optB88-vdW//rev-vdW-DF2 gives Ti5Si4 (P41212) an E_f of -0.73 eV atom⁻¹. In experiments on it, the formation enthalpy is -707 kJ/mol (direct reaction calorimetry).
PBEsol on r2SCAN geometries gives W2N (I41/amd) an E_f of -0.22 eV atom⁻¹. In the lab, W2N (Fm-3m) shows a formation enthalpy of -71 kJ/mol (298 K).
r2SCAN+rVV10//rev-vdW-DF2 predicts that orthorhombic PtSi has an E_f of -0.68 eV atom⁻¹. When PtSi (Pnma) is measured, the formation enthalpy is -120 kJ/mol (298.15 K).
r2SCAN+rVV10 on rescaled r2SCAN geometries predicts that TiC (Fm-3m) has an E_f of -1.05 eV atom⁻¹. Experimentally, it has a formation enthalpy of -183.8 kJ/mol (NaCl type).
rev-vdW-DF2 gives γ-ZrH (remark: not checked against measurements) an E_f of -0.45 eV atom⁻¹.
rev-vdW-DF2 predicts that TaCl4 (C2/m) (remark: not checked against measurements) has an E_f of -1.49 eV atom⁻¹. When it is measured, the formation enthalpy is -705 kJ/mol (monoclinic, 298 K).
optB88-vdW//rev-vdW-DF2 predicts that NiBr2 (R-3m) (remark: not checked against measurements; open d shells are described poorly without a U) has an E_f (from solid Ni and Br₂ gas) of -0.67 eV atom⁻¹.
r2SCAN+rVV10 on rescaled r2SCAN geometries gives Ti2CN (I41/amd) an E_f of -1.58 eV atom⁻¹.
rev-vdW-DF2 gives MoOF4 (P21/c) (remark: not checked against measurements; has imaginary modes) an E_f (from solid Mo and O₂ gas and F₂ gas) of -2.52 eV atom⁻¹.
optB88-vdW//rev-vdW-DF2 gives Ni5P2 (P63cm) (remark: not checked against measurements; has imaginary modes) an E_f (from solid Ni and black phosphorus) of -0.40 eV atom⁻¹.
optB86b-vdW on r2SCAN geometries predicts that Al3Sc (Pm-3m) has an E_f of -0.48 eV atom⁻¹. When it is measured, the formation enthalpy is -174 kJ/mol, or -0.451 eV/atom (L12 ordered cubic, 300 K).
r2SCAN+rVV10//rev-vdW-DF2 gives β-ZrSi an E_f of -1.01 eV atom⁻¹. When ZrSi (phase not stated) is measured, the formation enthalpy is -154.9 kJ/mol, or -0.8027 eV/atom.
RPBE//rev-vdW-DF2 gives NbZn16 (Cmcm) (remark: not checked against measurements) an E_f of -0.03 eV atom⁻¹.
optB88-vdW//rev-vdW-DF2 predicts that Rh2O3 (Pbcn) (remark: not checked against measurements) has an E_f of -0.91 eV atom⁻¹. When Rh2O3 (phase not stated) is measured, the formation enthalpy is -91.5 kcal/mol (298 K).
rev-vdW-DF2 gives ScCl3 (R-3) (remark: not checked against measurements; has imaginary modes) an E_f of -2.32 eV atom⁻¹. In the lab, it shows a formation enthalpy of -943.8 kJ/mol (298 K).
r2SCAN+rVV10//rev-vdW-DF2 gives Ta5P3 (Pnma) (remark: not checked against measurements) an E_f (from solid Ta and black phosphorus) of -0.86 eV atom⁻¹.
optB86b-vdW on r2SCAN geometries predicts that Mo2C (Pbcn) has an E_f (against diamond) of -0.19 eV atom⁻¹.
rev-vdW-DF2 predicts that Co3Si (P63/mmc) has an E_f of -0.26 eV atom⁻¹.
RPBE on rescaled r2SCAN geometries predicts that WC (P-6m2) has an E_f of -0.19 eV atom⁻¹. When WC (P-6m2) is measured, the formation enthalpy is -9.67 kcal/mol (α, 298.15 K).
RPA@PBEsol//rev-vdW-DF2 predicts that tetragonal WSi2 (remark: not checked against measurements) has an E_f of -0.31 eV atom⁻¹. In the lab, WSi2 (I4/mmm) shows a formation enthalpy of -0.324 eV/atom (tetragonal).
r2SCAN+rVV10//rev-vdW-DF2 predicts that D022 VAl3 (I4/mmm) has an E_f of -0.34 eV atom⁻¹. Measurements on it find a formation enthalpy of -111 kJ/mol (at 298 K, by calorimetry).
optB88-vdW//rev-vdW-DF2 predicts that CoP3 (Im-3) (remark: not checked against measurements) has an E_f (from solid Co and black phosphorus) of -0.50 eV atom⁻¹.
r2SCAN+rVV10//rev-vdW-DF2 gives TaI5 (Pnma) (remark: not checked against measurements) an E_f (from solid Ta and I₂ gas) of -0.86 eV atom⁻¹.
optB86b-vdW on r2SCAN geometries predicts that VN (P-6m2) has an E_f of -1.37 eV atom⁻¹. In the lab, VN (face centred cubic, Fm-3m) shows a formation enthalpy of -218 kJ/mol.
r2SCAN+rVV10//rev-vdW-DF2 gives γ2-CoZn13 (remark: not checked against measurements) an E_f of -0.05 eV atom⁻¹.
r2SCAN+rVV10//rev-vdW-DF2 predicts that NaCl-type HfC (remark: not checked against measurements) has an E_f of -1.12 eV atom⁻¹. Measurements on it find a formation enthalpy of -209.6 kJ/mol, or -1.086 eV/atom.
RPBE//rev-vdW-DF2 predicts that Ta3B2 (P4/mbm) (remark: not checked against measurements) has an E_f of -0.67 eV atom⁻¹.
PBEsol on rescaled r2SCAN geometries gives NiAl (Pm-3m) an E_f of -0.68 eV atom⁻¹. Measurements on NiAl (Pm-3m) find a formation enthalpy of -118 kJ/mol (ordered).
RPBE//rev-vdW-DF2 gives W2C (Pbcn) (remark: not checked against measurements) an E_f of -0.01 eV atom⁻¹. In experiments on W2C (hexagonal), the formation enthalpy is -26.4 kJ/mol, or -0.0912 eV/atom (298 K).
rev-vdW-DF2 gives α-V2O5 (Pmmn) (remark: not checked against measurements; has imaginary modes) an E_f of -2.39 eV atom⁻¹. Experimentally, it has a formation enthalpy of -2.31 eV/atom (298 K).
RPA@PBEsol//rev-vdW-DF2 predicts that CaF2-type NiSi2 (remark: not checked against measurements; counts from a ferromagnet, for which the RPA is doubtful) has an E_f of -0.24 eV atom⁻¹. Experimentally, it has a formation enthalpy of -94.2 kJ/mol (298 K).
rev-vdW-DF2 gives anti-NiAs-type MoH (remark: not checked against measurements) an E_f of 0.00 eV atom⁻¹.